{"compound": "Sn2GePb5", "space_group": "#6", "system": "+4.5% biaxial strain in the (001) plane, other dimensions held", "method": "DFT (r2SCAN)", "remark": "without LO-TO splitting", "ω_max(Γ) [cm⁻¹]": 155}
{"compound": "PtMn", "space_group": "P4/mmm", "system": "+0.8% uniaxial strain along [001]", "method": "DFT (PBEsol)", "energy difference ΔE with respect to the unstrained lattice [meV atom⁻¹]": 0.461, "stress along the uniaxial loading direction (positive for tension) [GPa]": 1.415}
{"compound": "Mg3CdS4", "space_group": "#215", "method": "PET-OMAD-S (machine-learned potential)", "V/N [Å³ per atom]": 23.1}
{"compound": "LaCuOTe", "space_group": "#129", "method": "vdW-DF2", "computed lowest direct band-gap energy E_dir [eV]": 1.384, "measured": "band gap 2.31 eV (298 K, bulk sample)"}
{"compound": "Li2CdI4", "space_group": "#65", "method": "DFT (r2SCAN)", "crystal density [g cm⁻³]": 4.723, "avg. NN distance r_NN [Å]": 3.011, "cell length a [Å]": 8.577, "lattice constant b [Å]": 12.15, "c [Å]": 4.276, "mean nearest-neighbour (NN) distance of lithium for a coordination number of 6 [Å]": 3.032}
{"compound": "Hg4CdSe2Te3", "space_group": "#44", "method": "Stillinger-Weber (force field)", "Hill-averaged shear modulus G_H [GPa]": 17.11, "VRH Young's modulus [GPa]": 45.66, "Poisson's ratio (Voigt–Reuss–Hill average)": 0.334, "v_L (polycrystal) [km s⁻¹]": 2.985, "polycrystalline shear wave velocity [km s⁻¹]": 1.491, "Debye temperature derived from elastic moduli [K]": 157.8}
{"compound": "PbHg3ZnS5", "space_group": "#160", "method": "r2SCAN+rVV10", "enthalpy of formation [eV atom⁻¹]": -0.41}
{"compound": "Ga3AlN4", "space_group": "#160", "method": "r2SCAN+D3(BJ)", "computed lowest direct band-gap energy E_dir [eV]": 2.676, "measured": "Ga3AlN4 (alloy, P63mc): band gap 3.95 eV (film, 106 nm, 300 K, spectroscopic ellipsometry)"}
{"compound": "BaSbAs", "space_group": "#38", "system": "at 1.5 GPa", "method": "rMS-RPBEl", "remark": "doubtful", "density of states N(E) averaged over approximately E_F ± 0.2 eV [states/eV per atom]": 0.282}
{"compound": "VRuIr2O8", "space_group": "#71", "method": "PBEsol+U", "remark": "doubtful: the run may have ended in a false, metastable or unconverged electronic or spin state", "density of states N(E) averaged over approximately E_F ± 0.4 eV [states/eV per atom]": 0.509, "spin polarization P close to the Fermi level [%]": 14.67, "maximum atom-resolved spin moment [Bohr magnetons]": 0.065}
{"compound": "Li5PS", "space_group": "#123", "method": "SOGGA", "reciprocal of the direction-averaged inverse hole effective mass [m_0]": 0.421, "Hill-averaged shear modulus G_H [GPa]": 39.45, "VRH Young's modulus [GPa]": 91.50, "stiffness matrix element C11 [GPa]": 111.0, "stiffness matrix element C12 [GPa]": -1.20}
{"compound": "TaWMo2S8", "space_group": "#156", "system": "+1.5% biaxial strain in the (0001) plane", "method": "GFN1-xTB (tight binding)", "remark": "doubtful: it relaxed to a cell whose proportions differ from the given one's by over 8%", "V/N [Å³ per atom]": 17.8}
{"compound": "MoAl", "space_group": "#227", "method": "DFT (r2SCAN)", "K_0 [GPa]": 197}
{"compound": "SrCa3Pt6Cu2", "space_group": "R3m", "method": "r2SCAN+SOC", "density of states N(E) averaged over approximately E_F ± 0.4 eV [states/eV per atom]": 0.472}
{"compound": "Sn3Si7", "space_group": "#160", "method": "GFN1-xTB (tight binding)", "V/N [Å³ per atom]": 24.9}
{"compound": "Ba2ZnF6", "space_group": "P-3m1", "system": "-0.75% uniaxial strain along [0001]", "method": "DFT (PBEsol)", "V/N [Å³ per atom]": 14.2}
{"compound": "Tl2AgIrCl6", "space_group": "#164", "method": "DFT (PBEsol)", "remark": "without LO-TO splitting", "ω_max(Γ) [cm⁻¹]": 323}
{"compound": "RhCoPd2As2", "space_group": "#115", "method": "PET-OMat-S (machine-learned potential)", "lowest ω_opt(Γ) (< 0 if imaginary) [cm⁻¹]": 57.69}
{"compound": "CaClI", "space_group": "#12", "system": "+3% uniaxial strain along [001]", "method": "HSE06+D3", "remark": "doubtful: two programs disagree under rVV10", "cell length a [Å]": 14.49}
{"compound": "PtMo2S3Se3", "space_group": "P3m1", "method": "SCAN+rVV10", "density of states N(E) averaged over approximately E_F ± 0.2 eV [states/eV per atom]": 0.253}
{"compound": "monoclinic Cu2GeS3", "space_group": "Cc", "method": "PET-OMat-S (machine-learned potential)", "lowest ω_opt(Γ) (< 0 if imaginary) [cm⁻¹]": 59.56}
{"compound": "In3Sb2", "space_group": "#164", "method": "SCAN", "V/N [Å³ per atom]": 30.2}
{"compound": "ZrSn3Se8", "space_group": "P2/m", "method": "DFT (LDA)", "enthalpy of formation [eV atom⁻¹]": -0.53}
{"compound": "RbAgTe", "space_group": "P-6m2", "method": "DFT (r2SCAN)", "crystal density [g cm⁻³]": 5.101, "avg. NN distance r_NN [Å]": 3.118, "cell length a [Å]": 4.799, "c [Å]": 5.238, "mean bond length between the Rb site and its 12 nearest neighbours [Å]": 3.813}
{"compound": "Pt3Li2", "space_group": "#164", "method": "r2SCAN+SOC", "density of states N(E) averaged over approximately E_F ± 0.2 eV [states/eV per atom]": 0.356}
{"compound": "CaNiZn4", "space_group": "#187", "method": "optPBE-vdW", "V/N [Å³ per atom]": 17.1}
{"compound": "Hg2ZnSSe2", "space_group": "#156", "method": "DFT (PBEsol)", "enthalpy of formation [eV atom⁻¹]": -0.34}
{"compound": "Lu2O2Te", "space_group": "P-3m1", "system": "+1% biaxial strain in the (10-10) plane", "method": "hybrid DFT (HSE06)", "computed E_gap [eV]": 0.88}
{"compound": "Cu2ZnSiO4", "space_group": "#12", "method": "hybrid DFT (HSE06)", "V/N [Å³ per atom]": 10.4}
{"compound": "Sc4Sb2AsTe", "space_group": "#65", "method": "hybrid DFT (HSE06)", "enthalpy of formation [eV atom⁻¹]": -1.32}
{"compound": "ZnPdP", "space_group": "#216", "method": "hybrid DFT (HSE06)", "computed E_gap [eV]": 0.00}
{"compound": "CsCaP", "space_group": "#129", "system": "+1% biaxial strain in the (001) plane", "method": "DFT (r2SCAN)", "cell length a [Å]": 5.134, "c [Å]": 8.034, "crystal density [g cm⁻³]": 3.199, "avg. NN distance r_NN [Å]": 3.158, "min. P–1NN distance [Å]": 2.907, "longest P–X distance (X = first-shell neighbor) [Å]": 2.907}